Simulation summary

orthorhombic Fe4Mo [Fmmm, No. 69]; DFT-PBEsol (remark: doubtful: it relaxed to a cell whose proportions differ from the given one's by over 8%); cell volume per atom 11.8 A^3/atom
tetragonal Al2Ga3N5 [I-4m2, No. 119], at 4 GPa; DFT-r2SCAN; cell volume per atom 10.8 A^3/atom
tetragonal BiCuSr [I4_1md, No. 109]; PET-OMat-S (machine-learned potential); cell volume per atom 28.6 A^3/atom
orthorhombic AuY [Cmcm, No. 63]; MS-PBEl; cell volume per atom 23.8 A^3/atom; vs experiment: AuY (Pm-3m): volume 22.54 Å³/atom (diffraction)